- AuC₂Cs in P4/mmm: HSE06 calculated smallest direct gap 2.88 eV, density ρ 4.81 g/cm^3, E_hull (compound itself excluded from the hull) 313 meV atom⁻¹
- tetragonal BiLaOS₂: HSE06 calculated smallest direct gap 1.21 eV [expt.: band gap 1.1 eV (layered BiS2-type, ceramic, 300 K, ultraviolet photoemission)]
- Re3S2Br2Cl3 in C2/m: PBE calculated smallest direct gap 2.12 eV
- ordered Sn₀.₁Ge₀.₈Si₀.₁ in Cm, spin-unpolarized: r2SCAN calculated smallest direct gap 0.26 eV
- cubic RbCdF3 in Pm-3m: PBE0 calculated smallest direct gap 7.63 eV, density ρ 4.83 g/cm^3, E_hull (compound itself excluded from the hull) -15 meV atom⁻¹ [expt.: density 4.971 g/cm³ (perovskite (cubic), 298 K, X-ray)]
- AgAuBr₄ in Ibam, spin-unpolarized: r²SCAN+rVV10 calculated smallest direct gap 0.71 eV
- AlIMoO₇ in P3: HSE06 calculated smallest direct gap 5.24 eV
- Ba₂IrSe₆Ta in Pnnm: HSE06 calculated smallest direct gap 1.01 eV
- ClLuO₄W in P1̄: HSE06 calculated smallest direct gap 5.08 eV
- Br₄H₄N₂Se₆ in P1̄: r²SCAN+D4 calculated smallest direct gap 1.82 eV
- CsSnBr3 in I4/mcm: HSE06 calculated smallest direct gap 0.93 eV
- rock-salt NaCl in Fm-3m: HSE06 calculated smallest direct gap 6.65 eV [expt.: band gap 8.6 eV (NaCl structure)]